Simulation summary

| Compound | Symmetry | Case | experiment | Method | Remark | Result |
|---|---|---|---|---|---|---|
| Ba<sub>4</sub>O<sub>3</sub> | #166 | - | - | r2SCAN+rVV10 | - | crystal density 5.50 g/cc; decomposition energy ΔE<sub>d</sub> (compound minus competing phases) 44 meV atom⁻¹; E<sub>coh</sub> 4.88 eV per atom; D(E<sub>F</sub>) 0.40 per eV per atom |
| Sm2Au2Cd | P4/mbm | - | - | r2SCAN+rVV10 | 4f moments left out | magnetic moment per atom 0.00 μ_B/atom |
| orthorhombic FeLuO<sub>3</sub> | - | - | saturation magnetisation = 0.0119 T (orthoferrite, weak net moment of canted antiferromagnet); FeLuO3 (P63cm): ordered moment = 2.84 μB (for Fe, at 6 K, by neutron diffraction, on a bulk sol-gel sample) | DFT (r2SCAN) | - | maximum local magnetic moment 3.80 μ_B; magnetisation μ<sub>0M</sub> 0.00 T; FM stabilisation energy against the most favourable competing order -270 meV per magnetic atom |
| Fe<sub>2</sub>Mo<sub>3</sub>O<sub>8</sub> | #186 | - | - | r2SCAN+U | - | enthalpy of formation -1.78 eV per atom |
| In6MoO12 | R-3 | - | - | hybrid DFT (HSE06) | - | minimum vertical separation between the two lowest conduction bands near the CBM (HSE06, up to 5 eV) 0.07 eV |
| Cu3Au-type GePt<sub>3</sub> | - | - | - | DFT (r2SCAN) | - | B<sub>0</sub> 229 GPa |
| NbSe5 | Cmcm | (041) surface | - | rev-vdW-DF2 | - | E<sub>surf</sub> 0.26 J m-2 |
| Ga<sub>2</sub>Re | #180 | no spin | - | DFT (r2SCAN) | - | B<sub>0</sub> 197 GPa |
| ScPtCd | Cmcm | (130) surface | - | DFT (r2SCAN) | - | workfunction 3.78 eV |
| AsO<sub>48</sub>Rh<sub>8</sub>Sr<sub>16</sub>Ta<sub>7</sub> | #87 | - | - | r2SCANh | - | theoretical E<sub>g</sub> 1.93 eV |
| LiO<sub>2</sub>Ti | #141 | - | LiO2Ti (Fm-3m): density = 3.8 g/cm³ (powder, cubic, disordered Li and Ti) | DFT (r2SCAN) | - | crystal density 4.18 g/cc; decomposition energy ΔE<sub>d</sub> (compound minus competing phases) -18 meV atom⁻¹; E<sub>coh</sub> 5.86 eV per atom; D(E<sub>F</sub>) 0.26 per eV per atom |
| Sn<sub>2</sub>Zr<sub>3</sub> | #127 | - | - | DFT (r2SCAN) | - | theoretical E<sub>g</sub> 0.00 eV |